Calculated properties

With PET-OMat-S (machine-learned potential), we obtain for MnFeNi6 (space group #123) an E_f of -0.11 eV/atom.
Calculations on AlCu (space group #166) (-3% biaxial strain in the (0001) plane, other dimensions held) with EAM (force field) yield a ΔE vs. the undeformed cell of 32.03 meV per atom and an average in-plane normal stress (+ tensile, − compressive) of -14.30 GPa.
With PBEsol, we obtain for GaInN2 (space group #156) a calculated smallest valence-to-conduction band gap at the same k-point of 0.332 eV. Measurements on In0.5Ga0.5N (alloy, wurtzite, P63mc) find a band gap of 1.75 eV (film, 295 K, optical absorption).
With PBE, we obtain for Hf2TiSiO8 (space group #119) a calculated smallest valence-to-conduction band gap at the same k-point of 3.796 eV.
With PBEsol, we obtain for Zr2NbV2Re (space group #12) an E_f of -0.17 eV/atom.
Calculations on Li2NiCo3O8 (space group R3m) with PBE yield a mass density of 4.787 g/cc, a ⟨dNN⟩ of 1.877 angstrom, a lattice constant a of 5.669 angstrom, a unit cell dimension c of 14.11 angstrom and a ⟨dNN⟩ (Ni site, 4-fold coordination) of 1.900 angstrom.
With MACE-MPA-0 (machine-learned potential), we obtain for RbO4I (space group #216) a volume per atom of 24.9 A^3/atom. In the lab, RbO4I (I41/a) shows a volume of 19.04 Å³/atom (diffraction).
Calculations on MgCu2-type Pt2Y with PBE yield a bulk elastic modulus of 169 GPa.
Calculations on Sn2As2O7 (space group #14) with MACE-MPA-0 (machine-learned potential) yield a volume per atom of 17.7 A^3/atom.
Calculations on GeSi2O6 (space group #5) (+1.5% biaxial strain in the (010) plane) with PBE yield a ΔE vs. the undeformed cell of 1.679 meV per atom and an average in-plane normal stress (+ tensile, − compressive) of 1.514 GPa.
With LDA, we obtain for WReS3Se (space group P3m1) an E_f of -0.73 eV/atom.
With HSE06+D3(BJ), we obtain for CdZnO2 (space group #8) (Cm order with 50% unlike pairs) a calculated energy gap of 1.46 eV.